[HSE06] Nb2Ti (space group Cmmm): lowest ω_opt(Γ) (< 0 if imaginary) = 92.54 1/cm
[HSE06] Au4Mn (space group I4/m): magnetic moment per atom = 0.9 μ_B/atom; vs measured: saturation moment per atom = 0.83 μB (macroscopic magnetization)
[HSE06] Sn2GeSi5 (space group Pm): calculated bandgap = 0.4 eV
[HSE06] C49 hafnium disilicide (space group Cmcm), biaxially strained by +1.5% in the (010) plane, cell otherwise fixed (remark: without LO-TO splitting): highest phonon wavenumber at q = 0 (without LO–TO splitting) = 425 1/cm
[PET-OMat-S (machine-learned potential)] Ni2TaSi2 (space group I4/mmm) (remark: without LO-TO splitting): highest phonon wavenumber at q = 0 (without LO–TO splitting) = 544 1/cm
[r2SCAN] GaCuMn (space group P63/mmc), (11-20) in-plane biaxial strain of +2.4% (remark: without LO-TO splitting): highest phonon wavenumber at q = 0 (without LO–TO splitting) = 252 1/cm
[PBEsol] GaRuSr2 (space group R3m): bulk modulus B = 26 GPa
[WC] copper metavanadate (CuV2O6) (space group P-1), ε_[001] = +0.5%, uniaxial: max. atomic spin moment ms = 0.551 μB; vs measured: unstrained CuV2O6 (triclinic, P-1): ordered moment = 0.72 μB (for Cu, 0 K, powder neutron diffraction with NMR extrapolation)
[PBEsol] rocksaline MoMgN2, (0001) in-plane biaxial strain of +1%: total energy per atom referenced to zero strain = 3.752 meV atom⁻¹, half-trace of the in-plane stress tensor (compression negative) = 6.727 GPa
[PBEsol] ordered ScTe0.5Se0.5 (space group R3m): lowest ω_opt(Γ) (< 0 if imaginary) = 127.3 1/cm
[r2SCAN+SOC] CsK2Cu3As2 (space group R-3m), at 8 GPa: cell volume per atom = 22 Å^3/atom
[r2SCAN] PbAg2GeCl6 (space group R3): calculated bandgap = 3.4 eV